DFT results

Task: estimate the r2SCAN+rVV10 result for AgScP2S6 in P-31c.
Answer: average volume per atom 21.2 Å³/atom
Experimentally, it has a volume of 21.28 Å³/atom (diffraction).

Task: estimate the HSE result for MgCd(CN2)2 in R-3m.
Answer: theoretical minimum direct band gap 4.50 eV, calculated density 3.70 g cm⁻³ and signed distance to the hull of all other phases (positive above) 70 meV atom⁻¹

Q: What does r²SCAN give for YCoGe in P4/nmm?
A: The bulk modulus B_0 is 89 GPa.

Q: What does r²SCAN give for Hf2CdN in P63/mmc?
A: The r2SCAN resistivity of a square wire of width 8 nm at room temperature is 33.8 uOhm cm.

Task: estimate the r²SCAN result for Ru2HfSi in Fm-3m (temperature: 300).
Answer: lattice thermal conductivity along the most conductive direction at room temperature (BTE, r2SCAN) 15.62 W/m-K, κ_L (avg., isotopically pure, 300 K, r2SCAN-BTE) 17.45 W/m-K, 4-phonon to total scattering rate ratio for heat-carrying modes (phonon BTE, r2SCAN, 300 K) 5.0 %, Λ at κ_cum/κ_L = 0.5 (r2SCAN phonon BTE, 300 K) 27.2 nm, lattice thermal conductivity along the a axis at room temperature from the Boltzmann transport equation with r2SCAN 15.62 W/m-K and phonon thermal conductivity along b at room temperature from r²SCAN Boltzmann transport calculations 15.62 W/m-K

Q: What does r2SCAN+rVV10 give for Ag2GaAlTe4 in I-42m?
A: The formation energy is -0.32 eV/atom.

Task: estimate the r²SCAN result for a (110) slab of LaNiSn2 in Cmcm (no spin).
Answer: electron work function 3.29 eV

Task: estimate the HSE result for ZrSnO4 in Cmmm.
Answer: κ_L along a at room temperature (HSE06, BTE) 24.85 W/m-K, b-axis lattice thermal conductivity at room temperature (HSE06, phonon BTE) 26.20 W/m-K, c-axis κ_l at room temperature obtained by solving the BTE at the HSE06 level 40.31 W/m-K, thermal-conductivity-weighted median phonon mean free path at room temperature from HSE06 BTE calculations 63.6 nm, average lattice thermal conductivity without isotope scattering at room temperature from the Boltzmann transport equation using HSE06 31.34 W/m-K and proportion of heat-carrying phonon scattering due to 4-phonon interactions at room temperature (Peierls-Boltzmann equation, HSE06 hybrid functional) 3.4 %